## InCu<sub>3</sub>O<sub>2</sub> (space group Pccm)
r2SCAN meta-GGA results
a: 4.279 Å
b: 7.298 Å
unit cell dimension c: 5.862 Å

## TaTe4 (space group P4/mcc)
r2SCAN meta-GGA results
a: 6.631 Å
unit cell dimension c: 6.916 Å
measured: a = 6.51, c = 6.81 Å (powder X-ray diffraction)

## SnSbAs<sub>2</sub> (space group R3m), Bi<sub>Sn</sub> defect, 25% Bi doping
r2SCAN+rVV10 results
a: 3.946 Å
unit cell dimension c: 23.77 Å
mean dopant–neighbour distance over the 3 closest atoms: 2.744 Å
volume change per atom: 4.774 %

## MnCo<sub>3</sub>Al<sub>4</sub> (space group P4/mmm)
r2SCAN meta-GGA results
remark: doubtful
a: 2.858 Å
unit cell dimension c: 11.62 Å

## SnZrNb<sub>2</sub>S<sub>8</sub> (space group P3m1), Al<sub>Sn</sub> defect, sublattice concentration 1/4
r2SCAN+D3(BJ) results
a: 3.508 Å
unit cell dimension c: 23.25 Å
mean dopant–neighbour distance over the 6 closest atoms: 2.423 Å
volume change per atom: -1.966 %

## Hf<sub>4</sub>FeGa (space group P4/mcc), Pb<sub>Ga</sub> defect, sublattice concentration 1/4
r2SCAN meta-GGA results
a: 6.483 Å
unit cell dimension c: 5.597 Å
mean dopant–neighbour distance over the 10 closest atoms: 2.963 Å
volume change per atom: 2.582 %

## rocksalt cadmium(II) sulfide, Sb<sub>Cd</sub> defect, 6.25% Sb doping
r2SCAN meta-GGA results
a: 5.476 Å
mean dopant–neighbour distance over the 6 closest atoms: 2.730 Å
volume change per atom: 1.231 %

## Zr<sub>5</sub>Te<sub>4</sub> (space group I4/m), Se<sub>Te</sub> defect, sublattice concentration 1/12
r2SCAN meta-GGA results
a: 10.83 Å
unit cell dimension c: 3.860 Å
mean dopant–neighbour distance over the 6 closest atoms: 2.825 Å
volume change per atom: -1.059 %

## Sr<sub>2</sub>AuCu<sub>3</sub>As<sub>4</sub> (space group P-4m2), P<sub>As</sub> defect (site 1 of 3), sublattice concentration 1/16
r2SCAN meta-GGA results
a: 4.370 Å
unit cell dimension c: 10.12 Å
mean dopant–neighbour distance over the 4 closest atoms: 2.393 Å
volume change per atom: -0.535 %

## dinickel germanide (Ni<sub>2</sub>Ge) (space group P6<sub>3</sub>/mmc), Cr<sub>Ge</sub> defect, 25% Cr doping
r2SCAN meta-GGA results
a: 3.994 Å
unit cell dimension c: 5.012 Å
mean dopant–neighbour distance over the 11 closest atoms: 2.535 Å
volume change per atom: 0.348 %

## Ru5Co2 (space group R-3m), Ni substituting for Ru (site 3 of 3), 20% Ni
DFT (PBEsol) results
a: 2.614 Å
unit cell dimension c: 43.67 Å
mean dopant–neighbour distance over the 12 closest atoms: 2.600 Å
volume change per atom: -2.947 %

## BaNi<sub>3</sub>Ga<sub>2</sub> (space group P-1), Rb<sub>Ba</sub> defect, sublattice concentration 1/4
r2SCAN meta-GGA results
a: 4.200 Å
b: 7.768 Å
mean dopant–neighbour distance over the 16 closest atoms: 3.643 Å
volume change per atom: 1.301 %

## Ni3In (space group Pm-3m), Mn substituting for Ni, 4.17% Mn
r2SCAN meta-GGA results
a: 3.710 Å
mean dopant–neighbour distance over the 12 closest atoms: 2.641 Å
volume change per atom: 0.918 %

## 1T-titanium disulphide
r2SCAN+rVV10 results
a: 3.411 Å
unit cell dimension c: 5.739 Å
measured: a = 3.408, c = 5.701 Å (CdI2 type)

## cinnabar (HgS) (space group P3221)
r2SCAN+rVV10 results
a: 4.161 Å
unit cell dimension c: 9.541 Å
measured: a = 4.14, c = 9.49 Å (cinnabar)

## FeSi<sub>4</sub>P<sub>4</sub> (space group P1)
HSE06 hybrid DFT results
a: 4.854 Å
b: 5.525 Å
unit cell dimension c: 6.042 Å
mass per unit volume: 3.422 g/cc
mean nearest-neighbour distance: 2.245 Å
mean bond length at the P site for 4-fold coordination: 2.281 Å

## silver aluminum disulfide (AgAlS<sub>2</sub>) (space group P3m1), Ti<sub>Ag</sub> defect, sublattice concentration 1/9
HSE06 hybrid DFT results
a: 3.512 Å
unit cell dimension c: 6.896 Å
mean dopant–neighbour distance over the 4 closest atoms: 2.634 Å
volume change per atom: 0.150 %

## AuCu (space group R-3m), Cd substituting for Au, 1 in 16
r2SCAN meta-GGA results
a: 2.835 Å
unit cell dimension c: 12.82 Å
mean dopant–neighbour distance over the 12 closest atoms: 2.775 Å
volume change per atom: 0.381 %

## ordered Ta<sub>0.5</sub>Nb<sub>0.5</sub>C (space group P-6m2)
r2SCAN meta-GGA results
a: 3.697 Å
unit cell dimension c: 4.426 Å

## Al6C3N2 (space group R-3m)
r2SCAN meta-GGA results
a: 3.256 Å
unit cell dimension c: 40.25 Å
measured: a = 3.248, c = 40.03 Å (15R)

## CoTi2S4 (space group C2/m)
DFT (PBEsol) results
a: 12.29 Å
b: 3.313 Å
unit cell dimension c: 5.711 Å
mass per unit volume: 4.533 g/cc
mean nearest-neighbour distance: 2.305 Å
lattice angle β of the conventional cell: 116.9 deg
measured: b = 3.404 Å (neutron powder diffraction, on the paper's own axes)

## BaAlBO3F2 (space group P63/m)
r2SCAN meta-GGA results
a: 4.886 Å
unit cell dimension c: 9.375 Å
measured: a = 4.882, c = 9.398 Å (diffraction)

## ordered In<sub>0.2</sub>Ga<sub>0.8</sub>P (space group R3m)
HSE06 hybrid DFT results
a: 3.923 Å
unit cell dimension c: 48.22 Å
mass per unit volume: 4.252 g/cc
mean nearest-neighbour distance: 2.379 Å
shortest nearest-neighbor distance: 2.356 Å

## LiNb3O8 (space group Cmcm), Pb substituting for Li, 1 in 4
DFT (PBEsol) results
a: 3.817 Å
unit cell dimension c: 8.797 Å
mean dopant–neighbour distance over the 3 closest atoms: 2.303 Å
volume change per atom: -0.657 %